Crystal; Space group; experiment; Method; Remark; Magnetic moment [μB/atom]
Cr2CsFS2; P4/mmm; -; r²SCAN+rVV10; -; 0.00
Cl4MnRb; R-3; -; r²SCAN+U+rVV10; -; 0.67
Pd2HgSn3; R3m; -; r2SCAN meta-GGA; -; 0.00
BKMn2O4; C2; -; r²SCAN+U; -; 0.00
Fe4Na3O8; R-3m; -; r²SCAN+U; the magnetic order is undecided; 0.73
Co6Ge2Mn3Te; Immm; -; r2SCAN meta-GGA; -; 1.42
Lu2MnPt2; Cmmm; -; r2SCAN meta-GGA; -; 0.00
Al2MgSe4; P3m1; -; HSEsol; -; 0.00
Bi2S2Te; Immm; -; r²SCAN+D4; -; 0.00
MnRhP; P4/nmm; MnRhP (P-62m): saturation moment per atom 1.067 μB (single crystal, 2 K, SQUID magnetometry); r²SCAN+rVV10; -; 0.00
B3CCo4Y; P2_1/m; -; GGA-PBE; -; 0.00
Cr3CsO8; P-3m1; -; PBE+U; -; 0.00
CaF6Si; R-3m; -; r²SCAN0; -; 0.00
CaS4Zn3; P-43m; -; r²SCANh; -; 0.00
Be5Cl4O12S3; P-4; -; HSE06 hybrid DFT; -; 0.00
Co2NbSn2Ti; P-4m2; -; GGA-PBEsol; -; 0.00